Calculated properties

Fe1 Mn1 S3(110) surface [P21/m], 11.2 Å slab by GGA-PBEsol (remark: doubtful) → density of states within about 0.2 eV of the Fermi energy 0.696 states/eV per atom, spin polarization near EF 1.31 %, largest on-site spin moment 2.828 μB
Mg3Y3IrPt2 [P31m] by r²SCAN+rVV10 → density of states within about 0.4 eV of the Fermi energy 0.636 states/eV per atom
CrB-type ScGa by r²SCAN+SOC → volume 19.9 Å^3/atom; vs measured: volume = 19.98 Å³/atom (diffraction)
HfZrCN [P3m1], neutral C vacancy (site 2 of 3), 36-atom cell, from the pure elements by PET-OMAD-S (machine-learned potential) → E_f 1.85 eV
Ba2 Ca1 O6 U1(010) surface [P21/c], 6.1 Å slab by HSEsol → calculated minimum vertical band gap 3.461 eV
Ag2 Mg1 S4 Ti1 [I-4], Br_S defect, substituted fraction x = 1/16 by TPSS → total spin moment ms of the cell 1 μB, largest on-site spin moment 0.772 μB
PdHg [P213], (001) surface, 10.4 Å film by r2SCAN meta-GGA → calculated band gap 0.00 eV
Ag3 Co3 Ni2 [Cmmm] by PBEsol+DMFT → calculated band gap 0.00 eV
Hf2 Nb2 Zn1(101) surface [I4/mmm], 9.8 Å slab by PET-OMAD-S (machine-learned potential) → surface energy 2.15 J m-2
Pd3 Rh1 [Pm-3m], neutral V_Rh defect, 32 atoms/cell by HSE06 hybrid DFT → density of states within about 0.4 eV of the Fermi energy 1.108 states/eV per atom
Al1 Co1 Nb1 Ru1 [P4mm], neutral Co_Ru defect (next to 4 Al, 1 Co, 4 Nb and 5 Ru), pure-element reservoirs, 48-atom supercell by GGA-PBEsol (remark: not the ground state) → E_f 0.61 eV
Hg1 K2 Si1 Te4 [I-42m], Bi_Hg defect, substituted fraction x = 1/4 by mBEEF → calculated largest energy gap near the Fermi level 1.264 eV, calculated ε(lowest unoccupied) − ε(highest occupied) 0.000 eV
Al4 As4 In3 Sb3 [Cm] by r2SCAN meta-GGA → a-axis length 7.429 Å, cell parameter along the b axis 4.289 Å, lattice parameter c 24.70 Å
In3AlP2Sb2 [Cmm2], Sn substituting for Sb, 1 in 8 by HSE06 hybrid DFT (remark: doubtful: the cell isn't fully relaxed) → substitutional energy 1.27 eV
Ti3Ta2Ge3 [P63/mcm], neutral Ta vacancy, 32-atom cell by r2SCAN meta-GGA → average outward relaxation of the first-neighbor shell around the defect -0.074 Å, maximum host-atom displacement Δr_max 0.088 Å
Ti3Ir2NiGa2Si [Amm2] by r2SCAN meta-GGA → volume 14.3 Å^3/atom
Co1 Sn2 Zr6 [P-62m], Hf_Zr defect (13-fold site), substituted fraction x = 1/18 by r2SCAN meta-GGA → substitutional energy 0.22 eV
Ga3 Mg3 Zr2 [Pmmm], Ag_Mg defect (site 1 of 3), substituted fraction x = 1/12 by GGA-PBEsol → density of states within about 0.4 eV of the Fermi energy 0.350 states/eV per atom
Mo3 S2 Te6 W1 [Cm], neutral V_S defect (next to 3 Mo), pure-element reservoirs, 24-atom supercell by revTPSS (remark: doubtful: it includes the strain energy of another functional's geometry) → E_f 3.51 eV
Bi1 Rb1 Sn1 [P63mc], Al_Sn defect, substituted fraction x = 1/8 by r2SCAN meta-GGA → a-axis length 4.583 Å, lattice parameter c 13.54 Å, average distance from the dopant site to its 3 nearest neighbors 2.818 Å, ΔV/V (per-atom volumes) -0.453 %
Cs1 Hg1 Na1 Te2 [C2/m], neutral V_Cs defect, 30 atoms/cell by HISS → calculated largest energy gap near the Fermi level 2.420 eV, total spin moment ms of the cell 1 μB, largest on-site spin moment 0.140 μB
Ag1 Au1 [P-3m1], neutral Au_Ag defect, 36 atoms/cell by GGA-PBEsol (remark: doubtful) → density of states within about 0.4 eV of the Fermi energy 0.341 states/eV per atom
S2 Zr5(001) surface [C2/c], 9.6 Å slab by r2SCAN meta-GGA → surface energy 1.69 J m-2
B1 Ir4 Mg2 Sc2 [I4/mmm], N_B defect, substituted fraction x = 1/4 by r2SCAN meta-GGA → a-axis length 6.009 Å, lattice parameter c 7.510 Å, average distance from the dopant site to its 6 nearest neighbors 2.082 Å, ΔV/V (per-atom volumes) -0.635 %
Cl6 La1 Na3(11-20) surface [R-3], 10.5 Å slab by mBEEF → E_vac − E_CBM 3.56 eV
Ag3 Au4 Cd2 [C2/m] by r2SCAN meta-GGA → mean bond length at the Cd site for 12-fold coordination 2.937 Å
Nb4 O12 Sr3 [Im-3], W_Nb defect, substituted fraction x = 1/8 by optB88-vdW → density of states within about 0.4 eV of the Fermi energy 0.199 states/eV per atom
Cd2 Ge1 Se4(101) surface [I-42m], 10.5 Å slab by r²SCAN+rVV10 → calculated band gap 1.96 eV
Al5 As1 N1 P1 Sb2 [Cm] by optB88-vdW (remark: doubtful: it includes the strain energy of another functional's geometry) → excess enthalpy over a mechanical mixture of Imm2 Al5P2AsSb2 and Imm2 Al5N2AsSb2 36.07 meV per atom
TaNbCl6Br2 [C2] by DFT-LDA → compression modulus 33 GPa
LuTaO4 [P2/c], Ir substituting for Lu, 1 in 4 by r²SCAN+D3(BJ) → substitutional energy 9.56 eV
Cu2 Ru1 Sc8 [C2/m] by HSEsol → density of states within about 0.4 eV of the Fermi energy 0.452 states/eV per atom